crystal & space group & method & remark & result & lab value \\
\hline
B2 caesium iodide & - & DFT-r2SCAN & - & orientation-averaged shear modulus G 7.45 GPa; polycrystalline Young's modulus E 18.6 GPa; Poisson's ratio (polycrystalline average) 0.246; elastic stiffness c11 24.2 GPa; elastic stiffness c12 6.2 GPa; elastic stiffness c13 6.2 GPa & shear modulus 7.37 GPa (CsCl type, 286 K, Hill average of single-crystal elastic constants, ultrasonic pulse), Young's modulus 18 GPa (cubic, 293 K, polycrystal average from single-crystal data), Poisson's ratio 0.265 (isotropic value compiled from measured elastic data), C11 27.37 GPa (single crystal, 4.2 K), C12 6.7 GPa (300 K) \\
skutterudite Ru₄CeP₁₂ & - & DFT (LDA) & - & computed direct gap E$_{g}$^dir 0.16 eV & band gap 0.09 eV (filled skutterudite, resistivity) \\
Pb4(BO3)2(SO4) & P21/c & AM05 & - & a-axis lattice constant 6.997 Å; lattice constant b 16.092 Å; unit-cell parameter c 9.622 Å; interaxial angle β 109.11 ° & - \\
uranium tetraboride & P4/mbm & MACE-MPA-0 (a learned potential that was trained on PBE), at its own relaxed structure and not DFT's & - & enthalpy of formation -0.52 eV per atom & formation enthalpy -245.6 kJ/mol (tetragonal, 298 K) \\
phenakite-type dilithium tetrafluoroberyllate & - & vdW-DF2 & - & enthalpy of formation -3.45 eV per atom & formation enthalpy -544.18 kcal/mol (298 K) \\
neighborite (sodium magnesium trifluoride) & - & B3LYP & - & computed direct gap E$_{g}$^dir 9.41 eV & - \\
rock-salt sodium fluoride & Fm$\bar{3}$m & revPBE+D3 & without LO-TO splitting & highest Γ-point phonon frequency 247 cm-1 & highest zone-centre phonon 250.5 cm⁻¹ \\
europium diselenide & I4/mcm & r2SCAN+rVV10 & - & volume 25.5 Å^3/atom & - \\